First-principles data

formula & symmetry & case & method & remark & heat of formation [eV atom⁻¹] & experiment \\
\hline
Ta2Nb2C3 & R-3m & 2 + 2 superlattice & r²SCAN+SOC & doubtful: it includes the strain energy of another functional's geometry & -0.72 & - \\
BAl2PSb2 & Imm2 & - & PET-OMat-S (machine-learned potential) & - & 0.07 & - \\
CdSSe2 & C2/m & - & SevenNet-0 (machine-learned potential) & - & -0.02 & - \\
LuTaS4 & P2/m & - & BEEF-vdW & - & -1.39 & - \\
alpha2-Ti3Al & - & - & PET-MAD-S 1.6 (machine-learned potential) & - & -0.32 & formation enthalpy = -100 kJ/mol \\
TiVMo2Se4Te4 & P3m1 & 2 + 2 superlattice & rev-vdW-DF2 & - & -0.55 & - \\
Hf2NiCu3Ga2 & P3m1 & - & DFT-PBEsol & - & -0.40 & - \\
Lu2TaNbO8 & C2 & 1 + 1 superlattice & SevenNet-l3i5+D3(BJ) (machine-learned potential) & - & -3.25 & - \\
LiYbAg2SbP & P-3m1 & 2 + 2 superlattice & DFT-r2SCAN & doubtful & -0.59 & - \\
La2SeSF2 & P21/m & 2 + 2 superlattice & DFT-r2SCAN & - & -3.42 & - \\
MnIr2Co & P4/mmm & - & RPA@PBEsol & doubtful: it includes the strain energy of another functional's geometry & -0.12 & - \\
Co4Ni4N & I4/mmm & 1 + 1 superlattice & SOGGA & doubtful: it includes the strain energy of another functional's geometry & 0.01 & - \\
Ir2Co3Ni3 & Pmm2 & 1 + 1 superlattice & r²SCAN+rVV10 & doubtful: it includes the strain energy of another functional's geometry & 0.00 & - \\
YLu & P-6m2 & 3 + 3 superlattice & DFT-r2SCAN & - & 0.01 & - \\
CuInTe2 & Pmn21 & - & r²SCAN+rVV10 & - & -0.28 & CuInTe2 (I-42d): formation enthalpy = -107.1 kJ/mol, or -0.2775 eV/atom \\
ZrTiTe2 & P-6m2 & 1 + 1 superlattice & RPA@r²SCAN & - & -0.90 & - \\
PtAu3 & R-3m & - & AM05 & doubtful: it includes the strain energy of another functional's geometry & 0.02 & - \\
Li2Au2Ni & Pmmn & 2 + 2 superlattice & DFT-r2SCAN & doubtful: it includes the strain energy of another functional's geometry & -0.26 & - \\
TaNbSe2S2 & Pm & 2 + 2 superlattice & rMS-RPBEl & doubtful: it includes the strain energy of another functional's geometry & -0.80 & - \\
NiPdAl & P4/nbm & 2 + 2 superlattice & MACE-MPA-0 (machine-learned potential) & - & -0.43 & - \\
ordered AlAs0.5P0.5 & P-6m2 & 1 + 1 superlattice & DFT-HSE06 & - & -0.37 & - \\
TiPdAu & Cmme & 2 + 2 superlattice & optPBE-vdW & - & -0.57 & - \\
MgTiIrZn & F-43m & - & RPA@r²SCAN & - & -0.44 & - \\
SrCaAgMg & P-1 & 2 + 2 superlattice & vdW-DF-cx & - & -0.16 & - \\